Simulation summary

| compound | space group | case | expt. | functional | remark | result |
|---|---|---|---|---|---|---|
| Au2Pd3NiIn2 | Amm2 | - | - | r2SCAN | - | density 12.86 g/cm³; mean distance to the nearest neighbour 2.784 Å; lattice constant a 4.607 Å; lattice constant b 5.675 Å; lattice constant c 9.895 Å; mean distance from the Pd site to its 12 nearest neighbours 2.838 Å |
| Nb2Co7 | C2/m, no. 12 | pressure: 15 GPa | Nb2Co7 (C2/m): a = 4.587, b = 8.151, c = 6.222 Å (synchrotron powder X-ray diffraction, on the paper's own axes) | PBEsol | - | lattice constant a 4.438 Å; lattice constant b 7.794 Å; lattice constant c 5.936 Å; density 10.07 g/cm³; mean distance to the nearest neighbour 2.327 Å; shortest distance from Nb to its first shell of neighbours 2.593 Å |
| CaMg2S3 | C2/m, no. 12 | - | - | WC | doubtful | mean electron effective mass 0.45 electron masses |
| FeNiF6 | R-3, no. 148 | pressure: 2 GPa | - | r2SCAN | - | net magnetic moment 0.75 μB per atom |